DFT results

As measured, Na7Co2O6 (C2/c) has a volume of 14.47 Å³/atom (diffraction).
Q: What does LDA give for Na7Co2O6 in C2/c?
A: The volume is 13 Å³/atom.

In the lab, LaFeO3 (Pnma) shows a volume of 12.10 Å³/atom (50 K, diffraction).
Task: estimate the HSEsol result for orthorhombic LaFeO3 in Pnma.
Answer: volume 12 Å³/atom

As measured, Pb5Ge3O11 (P3) has a volume of 16.76 Å³/atom (diffraction).
Task: estimate the optB88-vdW result for Pb5Ge3O11 in P3.
Answer: volume 17 Å³/atom

In the lab, MnLiPO4 (Pnma) shows a volume of 10.81 Å³/atom (diffraction).
Q: What does r2SCAN0 give for MnLiPO4 in Pnma?
A: The volume is 11 Å³/atom.

Q: What does HSE06 give for Ba6Ge25 clathrate?
A: The volume is 25 Å³/atom.

When TaC (Fm-3m) is measured, the volume is 11.04 Å³/atom (diffraction).
Task: estimate the vdW-DF-cx result for rocksalt TaC in Fm-3m.
Answer: volume 11 Å³/atom

In experiments on I (Cmce), the volume is 41.15 Å³/atom (100 K, diffraction).
Q: What does PBE0 give for orthorhombic I?
A: The volume is 49 Å³/atom.

In experiments on FeP4 (C2221), the volume is 14.13 Å³/atom (diffraction).
Task: estimate the vdW-DF3-opt2 result for alpha-FeP4.
Answer: volume 14 Å³/atom

Q: What does B3LYP give for A15 GaV3 in Pm-3n?
A: The volume is 15 Å³/atom.

In experiments on DyAs (Fm-3m), the volume is 24.14 Å³/atom (diffraction).
Task: estimate the r2SCAN+rVV10 result for rocksalt DyAs.
Answer: volume 24 Å³/atom

Experiment gives Na2ZnSn2S6 (Fdd2) a volume of 25.28 Å³/atom (293 K, diffraction).
Task: estimate the LDA result for Na2ZnSn2S6 (sodium zinc tin sulfide) in Fdd2.
Answer: volume 24 Å³/atom

Task: estimate the PBEsol result for Heusler AlHfNi2.
Answer: volume 14 Å³/atom

Experimentally, ThS (Fm-3m) has a volume of 22.93 Å³/atom (diffraction).
Q: What does BLYP give for NaCl-type ThS?
A: The volume is 25 Å³/atom.

Experimentally, CsCu2I3 (Cmcm) has a volume of 35.30 Å³/atom (diffraction).
Task: estimate the optB88-vdW result for CsCu2I3 (cesium copper iodide) in Cmcm.
Answer: volume 35 Å³/atom

Task: estimate the BLYP result for CaB3O3(OH)5·4H2O in P2_1/c.
Answer: volume 9 Å³/atom

As measured, MnGdO3 (Pnma) has a volume of 11.59 Å³/atom (diffraction).
Task: estimate the PBE+D3 result for orthorhombic MnGdO3.
Answer: volume 11 Å³/atom

As measured, ThO2 (Fm-3m) has a volume of 14.63 Å³/atom (diffraction).
Q: What does vdW-DF2 give for thorianite (ThO2)?
A: The volume is 16 Å³/atom.

As measured, FeCaSi2O6 (C2/c) has a volume of 11.35 Å³/atom (diffraction).
Q: What does AM05 give for FeCaSi2O6 hedenbergite?
A: The volume is 11 Å³/atom.

As measured, DyVO4 (I41/amd) has a volume of 13.34 Å³/atom (diffraction).
Task: estimate the vdW-DF2 result for DyVO4 in I41/amd.
Answer: volume 14 Å³/atom

Experimentally, SrPbO3 (Pnma) has a volume of 14.54 Å³/atom (diffraction).
Task: estimate the r²SCAN result for orthorhombic SrPbO3 in Pnma.
Answer: volume 15 Å³/atom

Q: What does HSE06+D3 give for BaSm2Ti4O12 in Pm?
A: The volume is 12 Å³/atom.

Experiment gives CsYZnSe3 (Cmcm) a volume of 29.82 Å³/atom (153 K, diffraction).
Task: estimate the PBE result for CsYZnSe3 (cesium yttrium zinc selenide) in Cmcm.
Answer: volume 31 Å³/atom

Task: estimate the r2SCAN+rVV10 result for AlV4S8 in F-43m.
Answer: volume 17 Å³/atom

Experimentally, K (Im-3m) has a volume of 75.62 Å³/atom (diffraction).
Task: estimate the r2SCAN+D3 result for K in Im-3m.
Answer: volume 74 Å³/atom

Experimentally, BiSeI (Pnma) has a volume of 32.34 Å³/atom (293 K, diffraction).
Q: What does revTPSS give for BiSeI in Pnma?
A: The volume is 33 Å³/atom.

When Sb2O5 (C2/c) is measured, the volume is 11.37 Å³/atom (diffraction).
Q: What does HSE06+D3 give for Sb2O5 in C2/c?
A: The volume is 11 Å³/atom.

When CrBaO4 (Pnma) is measured, the volume is 15.38 Å³/atom (diffraction).
Q: What does vdW-DF3-opt2 give for barite-type CrBaO4?
A: The volume is 15 Å³/atom.

As measured, SnSe2 (P-3m1) has a volume of 25.64 Å³/atom (diffraction).
Q: What does PET-OMATPES (a learned potential that was trained on r2SCAN), at its own relaxed structure and not DFT's give for 1T-SnSe2 in P-3m1?
A: The volume is 28 Å³/atom.

In experiments on BiSI (Pnma), the volume is 29.62 Å³/atom (diffraction).
Task: estimate the HSE06 result for demicheleite-(I) (BiSI) in Pnma (remark: it relaxed far from the starting structure).
Answer: volume 34 Å³/atom

Q: What does BLYP give for C15 Fe2Gd in Fd-3m?
A: The volume is 17 Å³/atom.

In the lab, NdTe2 (P4/nmm) shows a volume of 29.30 Å³/atom (diffraction).
Q: What does BLYP give for NdTe2 (neodymium telluride) in P4/nmm?
A: The volume is 33 Å³/atom.

When Ga2Na2GeS6 (Fdd2) is measured, the volume is 23.31 Å³/atom (293 K, diffraction).
Task: estimate the HSE06+D3 result for Ga2Na2GeS6 in Fdd2.
Answer: volume 22 Å³/atom